Relaxed structures from a DFT study of interstitial N in HfO2 (Pca21)

They can include metastable forms and reference structures, such as a clean host or a free molecule. Learned potentials proposed many of the starting structures, and made any amorphous part.

A periodic cell (Hf32NO64, atomic moments summing to 0.8 μB), relaxed in r2SCAN with forces of up to 0.12 eV/Å left:
97
Lattice="10.4923 0 0 5.2462 -10.0601 0 5.2462 0 -10.1175" pbc="T T T"
Hf 13.281 -6.197 -10.113
Hf 10.662 -3.843 -10.107
Hf 15.85 -3.823 -10.115
O 19.772 -10.005 -8.9
O 14.532 -9.873 -8.876
O 11.863 -5.271 -8.863
O 17.15 -5.209 -8.853
O 9.257 -4.847 -8.86
N 13.533 -2.52 -8.851
O 6.678 -0.173 -8.859
O 11.918 -0.222 -8.924
O 14.556 -4.925 -8.84
O 11.17 -7.926 -8.282
O 16.442 -7.916 -8.325
O 8.569 -7.248 -8.344
O 13.814 -7.211 -8.308
O 5.862 -2.84 -8.296
O 8.536 -2.162 -8.309
O 11.13 -2.913 -8.234
Hf 12.966 -8.872 -7.59
Hf 18.194 -8.939 -7.626
Hf 10.28 -6.225 -7.606
Hf 15.591 -6.231 -7.582
Hf 7.682 -3.859 -7.595
O 13.799 -2.111 -7.579
Hf 10.307 -1.183 -7.608
Hf 12.883 -3.99 -7.479
Hf 5.187 -1.097 -7.526
O 14.347 -9.872 -6.354
O 11.731 -0.224 -6.365
O 9.124 -9.818 -6.339
O 11.66 -5.273 -6.309
O 6.455 -5.221 -6.328
O 14.338 -4.859 -6.296
O 9.053 -4.844 -6.339
O 6.502 -0.156 -6.318
O 7.163 -7.898 -5.822
O 12.423 -7.889 -5.76
O 9.774 -7.184 -5.775
O 15.03 -7.213 -5.775
O 7.168 -2.85 -5.801
O 9.795 -2.163 -5.774
O 12.411 -2.943 -5.634
O 4.646 -2.072 -5.6
Hf 10.652 -8.863 -5.058
Hf 15.928 -8.894 -5.088
Hf 8.025 -6.213 -5.067
Hf 8.051 -1.166 -5.069
Hf 13.309 -1.193 -5.078
Hf 13.29 -6.21 -5.027
Hf 5.42 -3.852 -5.048
Hf 10.636 -3.86 -5.039
O 9.266 -9.856 -3.804
O 14.521 -9.853 -3.844
O 6.649 -5.215 -3.802
O 11.889 -5.228 -3.781
O 9.261 -4.839 -3.793
O 14.523 -4.827 -3.781
O 6.648 -0.176 -3.824
O 11.911 -0.186 -3.827
O 5.942 -7.882 -3.271
O 11.178 -7.859 -3.267
O 8.556 -7.195 -3.253
O 5.931 -2.868 -3.264
O 8.552 -2.14 -3.265
O 13.82 -7.173 -3.238
O 11.158 -2.871 -3.228
O 3.283 -2.145 -3.209
Hf 12.918 -8.846 -2.585
Hf 5.047 -1.184 -2.563
Hf 10.332 -1.15 -2.579
Hf 7.688 -8.882 -2.538
Hf 5.08 -6.19 -2.519
Hf 10.3 -6.182 -2.524
Hf 7.672 -3.836 -2.542
Hf 12.913 -3.85 -2.521
O 9.063 -9.863 -1.281
O 14.356 -9.774 -1.349
O 6.451 -5.198 -1.265
O 11.666 -5.201 -1.256
O 3.817 -4.827 -1.263
O 9.046 -4.817 -1.254
O 1.2 -0.184 -1.279
O 6.416 -0.128 -1.345
O 7.069 -2.782 -0.853
O 9.769 -2.147 -0.822
O 7.15 -7.886 -0.718
O 12.403 -7.878 -0.744
O 4.55 -7.175 -0.706
O 9.77 -7.198 -0.734
O 1.889 -2.859 -0.695
O 4.525 -2.159 -0.713
Hf 8 -1.074 -0.231
Hf 5.412 -8.879 -0.004
Hf 10.643 -8.876 -0.023
Hf 13.271 -6.192 -0.009
Hf 2.789 -1.171 -0.019
